Hf2GeAs3 [P-4m2] by HSE => cell volume per atom 18 Å^3/atom
zinc-blende GaSb [F-43m] by r²SCAN => cell volume per atom 29 Å^3/atom
hcp Sc by MACE-MPA-0 (machine-learned potential) => cell volume per atom 24 Å^3/atom; vs lab value: volume 25.00 Å³/atom (diffraction)
InSeBr [P3m1] by PET-OMat-S+D3(BJ) (machine-learned potential) => cell volume per atom 28 Å^3/atom
Sc8ZrP6 [R-3], external pressure of 1.5 GPa by r²SCAN => cell volume per atom 20 Å^3/atom
TiNb3W3Al [R3], -0.75% uniaxial strain along [11-20] by MACE-MPA-0 (machine-learned potential) => cell volume per atom 17 Å^3/atom
MoCu3S4 [P-43m] by GGA-PBEsol => cell volume per atom 19 Å^3/atom
Pt7In [Fm-3m] by HISS => cell volume per atom 15 Å^3/atom
Ca2Ir3As4 [P4mm] by r²SCAN => cell volume per atom 19 Å^3/atom
CoNiSi4 [Pmmn], under biaxial strain of +1.5% in the (100) plane by r²SCAN => cell volume per atom 13 Å^3/atom
Ba2La2O5 [P21/c], under biaxial strain of +1.5% in the (001) plane by GGA-PBEsol => cell volume per atom 18 Å^3/atom
SiF4 [I-43m] by rVV10 (remark: doubtful: two programs disagree under rVV10) => cell volume per atom 15 Å^3/atom; vs lab value: volume 15.83 Å³/atom (diffraction)
Mg3SnSe2Te2 [R3m], under biaxial strain of +1.2% in the (11-20) plane by GGA-PBEsol => cell volume per atom 25 Å^3/atom
Si3Ge4 [C2/m], at 1 GPa by Tersoff (force field) => cell volume per atom 21 Å^3/atom
MoPt2Cd [P4/mmm] by GGA-PBEsol => cell volume per atom 16 Å^3/atom
UCdO4 [Cmmm], +2.4% axial strain in the [001] direction by SCAN => cell volume per atom 14 Å^3/atom; vs lab value: unstrained UCdO4 (Cmmm): volume 14.09 Å³/atom (diffraction)
CaSrPBr [R3m] by PET-OMat-S (machine-learned potential) => cell volume per atom 30 Å^3/atom
Cs3RbSn4Bi4 [Cm], -4.5% axial strain in the [001] direction by r²SCAN => cell volume per atom 43 Å^3/atom
monoclinic BaBiO3 [C2/m], -1.5% uniaxial strain along [001] by GGA-PBEsol => cell volume per atom 16 Å^3/atom; vs lab value: unstrained BaBiO3 (C2/m): volume 16.35 Å³/atom (diffraction)
Co2AgCu3Al2 [R3m] by SevenNet-l3i5 (machine-learned potential) => cell volume per atom 13 Å^3/atom
Ta12RhAuSb2 [Pmm2] by HSE => cell volume per atom 18 Å^3/atom
CoAu5 [C2/m] by PET-OMat-S (machine-learned potential) => cell volume per atom 17 Å^3/atom
Al5P2AsSb2 [Imm2], at 3 GPa by GGA-PBEsol => cell volume per atom 23 Å^3/atom
CdHg2S2Se [C2] by rev-vdW-DF2 => cell volume per atom 24 Å^3/atom
In2GaAl5N8 [Cm] by r²SCAN => cell volume per atom 12 Å^3/atom
Hg2Cd6S7Se [P3m1], under biaxial strain of +2% in the (11-20) plane by r²SCAN => cell volume per atom 27 Å^3/atom
Ba3ZrTi2O9 [Pmm2], external pressure of 1.5 GPa by rigid-ion Morse (force field) (remark: doubtful) => cell volume per atom 13 Å^3/atom
C12H8AuN5O3 [C2], +1.5% biaxial strain in the (001) plane by PET-OMat-S+D3(BJ) (machine-learned potential) => cell volume per atom 11 Å^3/atom
Au4Ga3P3 [P3m1] by GGA-PBEsol => cell volume per atom 18 Å^3/atom
GdCuAl4Ge2 [R-3m] by PET-OMat-S (machine-learned potential) => cell volume per atom 19 Å^3/atom
Ti8C2N3 [C2/m], at 12 GPa by r²SCAN => cell volume per atom 11 Å^3/atom
Ba2IrAu [R3m] by GGA-PBEsol => cell volume per atom 37 Å^3/atom